Calculated properties

As measured, KPb2C2O6F (P63/mmc) has a band gap of 3.9 eV (UV-vis absorption edge). With LDA, we obtain for KPb₂C₂O₆F [No. 194] a theoretical band gap of 3.02 eV.
Calculations on a neutral vanadium monovacancy (v_{V}) in VCo₆Ge (vanadium cobalt germanide) [No. 123] (32-atom simulation cell, with respect to the elemental phases) with r2SCAN (remark: doubtful) yield an energy of formation of 2.09 eV.
Calculations on LuVO3 [Pnma] with HSE06 yield a magnetic moment of 0.40 μ_B/atom.
Calculations on a neutral Au vacancy (8-fold site) in Y4Au3Zn [P4/mmm] (32-atom cell) with HSE06 (remark: doubtful) yield an electronic density of states near the Fermi level (within about 0.4 eV) of 0.467 states/eV per atom.